DFT results

Compound, Symmetry, Case, Theory, Remark, Result, experiment
GaLu3O6, R3, -, LDA, doubtful, hole mass (harmonic mean over directions) 1.222 m_e, -
wurtzite InSb, P63mc, "+1.5% uniaxial strain along [1-100], other dimensions held", GGA-PBEsol, -, lowest optical phonon at the zone centre (negative if imaginary) 27.68 cm⁻¹, -
CrN5Ti3Zr, I4mm, -, HSE, -, calculated band gap 0.0 eV, -
Hg2SSe, P3m1, "under biaxial strain of +3% in the (0001) plane, other dimensions fixed", GGA-PBEsol, -, "energy relative to the unstrained cell 17.35 meV/atom; mean in-plane stress, positive in tension 3.236 GPa", -
Ge2O8SiSn, Pmmm, "under biaxial strain of +1.5% in the (001) plane, other dimensions fixed", PBE0@PBE, -, calculated band gap 3.5 eV, -
Mo3S8Ti, P-6m2, -, GFN1-xTB (tight binding), doubtful: it relaxed to a cell whose proportions differ from the given one's by over 8%, lowest optical phonon at the zone centre (negative if imaginary) 13.13 cm⁻¹, -
ZrSiC2, P3m1, -, r²SCAN, -, calculated smallest direct gap 0.525 eV, -
alpha-quartz O2Si, P3_121, biaxially strained by +0.75% in the (0001) plane, PBE+D3(BJ), -, volume 12 Å³/atom, unstrained O2Si (P3121): volume 12.58 Å³/atom (diffraction)
Li8GeO6, P63cm, -, GGA-PBEsol, -, formation energy -2.0 eV/atom, -
willemite-II N4Si3, I-43d, -, PET-OMAD-S (machine-learned potential), -, volume 10 Å³/atom, "N4Si3 (P63/m): volume 10.39 Å³/atom (200 K, diffraction)"
Au2GePbSe4, I-4, -, GGA-PBE, -, formation energy -0.1 eV/atom, -
Pb2ScTaO6, Pmm2, -, LDA, -, formation energy -2.8 eV/atom, -